Crystal, Space group, Case, Theory, Result, experiment
Cs3BiSbI9, P3m1, -, DFT-PBE, average electron effective mass 0.32 m0, -
Co2Si, Fm-3m, -, DFT-PBE, average volume per atom 12.2 Å^3/atom, Co2Si (Pnma): volume 10.89 Å³/atom (diffraction)
wurtzite CdSe, P63mc, -, DFT-PBEsol, calculated density 5.671 g cm⁻³; mean nearest-neighbour (NN) spacing 2.629 Å; unit-cell edge length a 4.296 Å; lattice parameter c 7.013 Å; average nearest-neighbor distance at the 4-coordinate Cd site 2.630 Å, "density 5.74 g/cm³ (300 K), a = 4.3 Å (hexagonal, point group 6mm, single crystal)"
Sr2TiCrO6, P4/mmm, -, MACE-MPA-0 (machine-learned potential), G_VRH 87.97 GPa; modulus of elasticity (Hill average) 222.6 GPa; C11 268.6 GPa; C12 104.0 GPa; C13 102.6 GPa; C33 267.4 GPa, -
ordered Mg0.5Zn0.5, P63/mmc, -, DFT-PBE, "near-Fermi-level density of states (DOS, window half-width ≈ 0.4 eV) 0.334 states/eV per atom", -
Ni4GeSi3, Pm, -, PET-OMat-S (machine-learned potential), lowest q = 0 optical phonon frequency ν_opt (minus sign if imaginary) 136.3 cm-1, -
TlLa3, Pm-3m, -, DFT-PBE, "near-Fermi-level density of states (DOS, window half-width ≈ 0.2 eV) 1.291 states/eV per atom", -
manganese ferrite (MnFe2O4), F-43m, lattice parameters set to MnAl2O4 values, hybrid DFT (HSE06), largest atomic spin magnetic moment 3.916 Bohr magnetons, "unstrained MnFe2O4 (spinel, Fd-3m): ordered moment 4.6 μB (for Mn, 4.2 K, tetrahedral A site, neutron diffraction)"